Computed values

formula; symmetry; case; method; remark; result; experiment
face-centered cubic gold; -; -; GGA-PBEsol; -; "unit-cell edge length a 4.080 Å; calculated density 19.26 g cm⁻³; average nearest-neighbor distance ⟨dNN⟩ 2.885 Å; shortest Au–neighbor distance in the first coordination shell 2.885 Å; maximum distance from Au to its first-shell neighbors 2.885 Å"; a = 4.078 Å (fcc, 298 K), density = 19.3 g/cm³ (fc cubic, 293 K)
ordered In0.5Ga0.5Sb; P3m1, No. 156; -; PET-OMAD-S (machine-learned potential); without LO-TO splitting; highest Γ-point phonon frequency 197 cm-1; -
Zn4Ta2O9; P-3c1; +1% biaxial strain in the (10-10) plane; LDA; -; "mh* (harmonic average over directions) 1.470 m_0; energy difference ΔE with respect to the unstrained lattice 1.534 meV/atom; ⟨σ∥⟩ (tension positive) 2.592 GPa"; -
ordered GaP0.4As0.4Sb0.2; I-4m2, No. 119; -; SCAN; -; mh* (harmonic average over directions) 0.128 m_0; -
InHF2; P4/mmm; -1.6% biaxial strain in the (001) plane; PBEsol+D3(BJ); -; volume 15.6 Å^3/atom; -
cubic Li3Bi; Fm-3m; -0.75% uniaxial strain along [111]; GGA-PBEsol; -; volume 18.2 Å^3/atom; -
L10 PtNi; P4/mmm, No. 123; -; r²SCAN; -; "DOS near EF (about ±0.2 eV) 1.007 states/eV per atom; average Fermi velocity 4.275 10⁵ m/s; degree of spin polarisation around EF -62.18 %; maximum local spin moment 0.963 Bohr magnetons"; Ni0.5Pt0.5 (alloy, Fm-3m): ordered moment = 0.28 μB (for Ni, magnetic diffuse neutron scattering)
cubic lead zirconate; Pm-3m, No. 221; initialized in Pm-3m symmetry; GGA-PBE; -; volume 14.7 Å^3/atom; PbZrO3 (Pbam): volume = 14.27 Å³/atom (100 K, diffraction)
AlInCu3O6; R3m, No. 160; -; SevenNet-l3i5 (machine-learned potential); -; volume 11.7 Å^3/atom; -
GaIn2N3; I-4m2, No. 119; -; HSE; -; calculated E_gap 1.07 eV; -
Ba2ZrTiO6; P4/mmm; +3% uniaxial strain along [001], other dimensions held; r2SCAN+rVV10; doubtful; mh* (harmonic average over directions) 1.312 m_0; -
tungsten carbide; P6_3/mmc, No. 194; under 10 GPa pressure; r²SCAN; -; volume 10.2 Å^3/atom; WC (P-6m2) at ambient pressure: volume = 10.32 Å³/atom (diffraction)
zinc germanium nitride; R3m, No. 160; (0001) in-plane biaxial strain of +1.6%; GGA-PBE; without LO-TO splitting; highest Γ-point phonon frequency 711 cm-1; unstrained ZnGeN2 (Pna21): highest zone-centre phonon = 785.9 cm⁻¹ (single crystal, polarized micro-Raman)
Ag5CuSn2; Pm; -; GGA-PBEsol; -; "unit-cell edge length a 5.066 Å; b 4.685 Å; lattice parameter c 5.894 Å; calculated density 9.976 g cm⁻³; average nearest-neighbor distance ⟨dNN⟩ 2.850 Å; conventional unit-cell parameter β 90.38 degrees"; -
WRuO4; Pmmm; -; CHGNet 0.3.0 (machine-learned potential); doubtful: it relaxed to a cell whose proportions differ from the given one's by over 8%; bulk modulus 214 GPa; -
Cu; Fm-3m; -1.5% biaxial strain in the (110) plane; GFN1-xTB (tight binding); -; volume 13.9 Å^3/atom; unstrained Cu (Fm-3m): volume = 11.81 Å³/atom (diffraction)